Simulation summary

PET-OMAD-S (machine-learned potential) gives AlWCN (space group P3m1, trigonal) a bulk modulus of 217 GPa.

PBEsol predicts that VNb<sub>2</sub>CN<sub>2</sub> (space group P3m1, trigonal) (with the lattice vectors of VW<sub>2</sub>CN<sub>2</sub>) has a DOS near E<sub>F</sub> (about ±0.2 eV) of 0.454 states/eV per atom, an orientationally averaged unscreened plasma frequency of 3.625 eV, an ab-plane unscreened plasma frequency of 4.163 eV, a ħω_p,c of 2.182 eV, a directionally averaged resistivity–mean free path product of 13.21 10⁻¹⁶ Ω m² and an in-plane ρλ product of 10.39 10⁻¹⁶ Ω m².

rSCAN predicts that LiNbO3-type magnesium metasilicate has a volume of 8.3 Å3/atom. Experiment gives MgSiO3 (Pbca) a volume of 10.41 Å³/atom (diffraction).

revTPSS predicts that hexagonal close-packed molybdenum has a volume of 15.8 Å3/atom. When Mo (Im-3m) is measured, the volume is 15.59 Å³/atom (diffraction).

rev-vdW-DF2 gives WMo<sub>3</sub>Te<sub>8</sub> (space group Imm2, orthorhombic) (-2.4% (001) biaxial strain) a lattice constant a of 3.450 Å, a b lattice parameter of 27.46 Å, a c-axis length of 6.176 Å, a density ρ of 8.470 g/cm³, a mean nearest-neighbour distance of 2.717 Å and a minimum first-shell coordination distance d<sub>min</sub> of W of 2.722 Å.

PBEsol gives AlInO<sub>3</sub> (space group R3c, rhombohedral) a static dielectric constant ε<sub>0</sub> of 13.4.

PBEsol gives InGaPAs (space group R3m, rhombohedral) (-1% (0001) biaxial strain) a volume of 23.7 Å3/atom.

PBE predicts that NaLiSiH<sub>6</sub> (space group F-43m, cubic) (+1% uniaxial deformation along [111], cell otherwise fixed) has a mean nearest-neighbour distance of 1.742 Å, a minimum first-shell coordination distance d<sub>min</sub> of Li of 1.929 Å and a longest Li–neighbour distance in the first coordination sphere of 1.938 Å.

r2SCAN predicts that Ga2PAs (space group Pmn21) (+2% biaxial strain in the (001) plane) has a reciprocal of the direction-averaged inverse hole effective mass of 0.170 m₀, a total energy per atom referenced to zero strain of 6.996 meV per atom and a mean in-plane stress σ<sub>∥</sub> (positive = tensile) of 2.553 GPa.

SevenNet-l3i5 (machine-learned potential) predicts that Hf<sub>3</sub>SnO<sub>8</sub> (space group P-43m, cubic) (under 5 GPa) has a volume of 11.0 Å3/atom.

PBE+D3(BJ) gives LuScO2Br2 (space group P4mm) a volume of 18.6 Å3/atom.

HSE06 gives Pb2SSe (space group R-3m) (at 2 GPa) a calculated E<sub>g</sub>^dir of 0.583 eV. In experiments on PbS0.5Se0.5 (alloy, Fm-3m) at ambient pressure, the band gap is 0.33 eV (300 K).